Computed values

crystal & space group & system & theory & V/N [Å³ per atom] & measured \\
\hline
t-Te & - & +0.5% biaxial strain in the (0001) plane & r2SCAN & 36.3 & unstrained Te (P3121): volume 34.00 Å³/atom (diffraction) \\
HfMoSi4 & Cmme & - & PBEsol & 14.5 & - \\
La2FeNiGa4 & Amm2 & +3.6% biaxial strain in the (001) plane & PBE & 21.3 & - \\
GaSb & R-3m & - & LAK & 31.1 & - \\